α-Zn3P2 [P42/nmc], on the r2SCAN structure
functional: HSE06
calculated band gap: 1.20 eV
expt.: band gap 1.51 eV (300 K)

ZrSeS [P3m1]
functional: HSE06
calculated least direct gap: 2.07 eV

Cs4GeP4Se12 [Pca2_1]
functional: vdW-DF3-opt2
energy of formation: -0.56 eV per atom

cadmoselite (CdSe)
functional: RPBE
calculated least direct gap: 0.62 eV
expt.: band gap 1.7 eV (hexagonal)

Hg3Tl2S4 [C2/c]
functional: r2SCAN+rVV10
cohesive energy: 2.45 eV per atom

rock-salt SrS
functional: PBEsol
TO phonon at Γ: 184 cm⁻¹
expt.: zone-centre TO phonon 185 cm⁻¹

scheelite ZrGeO4
functional: r2SCAN
bulk modulus: 228 GPa
expt.: bulk modulus 238 GPa

perovskite MnRbF3
functional: PBE0
calculated least direct gap: 6.32 eV

half-Heusler CoZrSb [F-43m]
functional: RPBE
elastic constant C33: 252 GPa
elastic constant C44: 64.8 GPa
elastic constant C66: 64.8 GPa

Pt2Er [Fd-3m]
functional: optB86b-vdW
volume: 18.3 Å³ per atom
expt.: volume 18.11 Å³/atom (diffraction)

ferberite (FeWO4) [P2/c]
functional: LAK
spin moment of Fe: 3.42 μB
expt.: ordered moment 4.75 μB (for Fe, at 30 K, by neutron diffraction, on a powder)

InO3H3 [R-3]
functional: LDA
energy of formation: -1.55 eV per atom
expt.: InO3H3 (Im-3): formation enthalpy -895 kJ/mol (298 K)

Mg7Si4O16H2 [C2]
functional: PET-MAD, Reuss's bound at 300 K, on a structure that the potential relaxed and DFT didn't
bulk modulus: 131 GPa
expt.: Mg1.75SiH0.5O4 (alloy, hydrous wadsleyite, Imma): bulk modulus 153 GPa (single crystal, 298 K, K0' fixed at 4, X-ray diffraction)

alpha-P4S3
functional: PBEsol
volume: 24.5 Å³ per atom
expt.: volume 24.29 Å³/atom (diffraction)

rock-salt ZrC
functional: r2SCAN+D4
energy of formation: -1.02 eV per atom
expt.: formation enthalpy -44.1 kcal/mol, or -0.956 eV/atom (298 K)

L21 GaMnRu2
functional: LAK
lattice constant a: 6.060 Å
expt.: a = 5.992 Å (L21, 298 K)